Simulation summary

| formula | symmetry | system | method | remark | result | experiment |
|---|---|---|---|---|---|---|
| RbLaSn$_{2}$O$_{6}$ | P4/mmm | - | PBEsol | - | elastic modulus C$_{33}$ 301.5 GPa; elastic modulus C$_{44}$ 83.08 GPa; isotropic Poisson ratio (VRH) 0.255; longitudinal sound speed in the polycrystalline material 6.360 km s⁻¹; aggregate shear-wave velocity V$_{S}$ 3.646 km s⁻¹; θ$_{D}$^el 505.7 K | - |
| zinc-blende BP | F-43m | - | PBEsol | without LO-TO splitting | highest phonon wavenumber at q = 0 (without LO–TO splitting) 811 cm-1 | highest zone-centre phonon = 794 cm⁻¹ (zinc blende, 300 K, Raman scattering) |
| TaCoSi | Pnma | - | PBE | - | cell volume per atom 13.3 Å3/atom | - |
| TaWS2Se2 | - | sheet, -1.6% uniaxial strain in its plane, at right angles to a shortest lattice vector | PBEsol | doubtful | electron work function 5.58 eV | - |
| Ge$_{2}$PBr | - | isolated sheet | PBEsol | without LO-TO splitting | highest phonon wavenumber at q = 0 (without LO–TO splitting) 373 cm-1 | - |
| Ba$_{3}$In$_{2}$O$_{3}$Se$_{3}$ | Imm2 | - | PBE+D3 | doubtful | hole eff. mass (directional harmonic avg.) 0.608 m₀ | - |
| WMoS$_{3}$Se | P3m1 | +1% biaxial strain parallel to (0001) | PBE+D3(BJ) | without LO-TO splitting | highest phonon wavenumber at q = 0 (without LO–TO splitting) 439 cm-1 | - |
| SnWO5 | Cc | -3% uniaxial strain along [010], other dimensions held | r2SCAN | doubtful | hole eff. mass (directional harmonic avg.) 6.869 m₀; strain energy per atom 7.134 meV per atom | - |
| Ta$_{4}$VCN$_{4}$ | Cm | under uniaxial strain of -3% in the [001] direction | PBE | - | calculated bandgap energy 0.00 eV | - |
| SnSi6Ge7 | C2 | +1% biaxial strain in the (100) plane, other dimensions held | PBEsol | - | ⟨d$_{NN}$⟩ 2.428 angstrom; minimum distance from Si to its nearest neighbors 2.407 angstrom; longest Si–neighbour distance in the first coordination sphere 2.438 angstrom | - |
| Bi2SeTe2 | - | sheet, +2% uniaxial strain in its plane, at right angles to a shortest lattice vector | PBE | - | calculated bandgap energy 0.93 eV | - |
| cubic PbMoO$_{3}$ | - | at 4 GPa | PBE | - | cell volume per atom 12.7 Å3/atom | - |